[r2SCAN] Fe5Al3O12 in Pc: V/N = 10.0 Å^3/atom
[r2SCAN+U] dolomite-type MnSnB₂O₆: V/N = 10.1 Å^3/atom; vs experimental value: volume 10.15 Å³/atom (diffraction)
[r2SCAN+U] MoCaF₆ in P1̄: V/N = 17.4 Å^3/atom
[PBE] Ga₆Y in P4/nbm: V/N = 19.5 Å^3/atom; vs experimental value: volume 19.07 Å³/atom (diffraction)
[r2SCANh] LiNaGeF₆ in R3: V/N = 12.3 Å^3/atom
[r2SCAN+rVV10] PdZrSb in Pnma: V/N = 19.5 Å^3/atom; vs experimental value: volume 19.17 Å³/atom (diffraction)
[r2SCAN+U] FeRbO₂ in P6₃22: V/N = 17.2 Å^3/atom; vs experimental value: FeRbO2 (Pbca): volume 16.86 Å³/atom (298 K, diffraction)
[r2SCAN] Tc₂YNaO₆ in R3: V/N = 12.5 Å^3/atom
[PBE] PtZr in Cmcm: V/N = 19.4 Å^3/atom; vs experimental value: PtZr (Pm-3m): volume 18.13 Å³/atom (diffraction)
[r2SCAN] NaLi3MnH6 in R-3m: V/N = 9.8 Å^3/atom
[PBE] Sn₂Ni₂NbSc in I4̄2d: V/N = 18.6 Å^3/atom
[r2SCAN] ScOF in P2₁3: V/N = 11.5 Å^3/atom; vs experimental value: ScOF (P21/c): volume 11.46 Å³/atom (diffraction)
[HSEsol] BiTh3Se4Cl in Pm: V/N = 25.4 Å^3/atom
[PBE] Cr₆SiS in Pm3̄: V/N = 11.3 Å^3/atom
[r2SCAN+U] WCrMnO₆ in C2: V/N = 10.4 Å^3/atom
[r2SCAN] Li6RhBr8 in I4/mmm: V/N = 21.7 Å^3/atom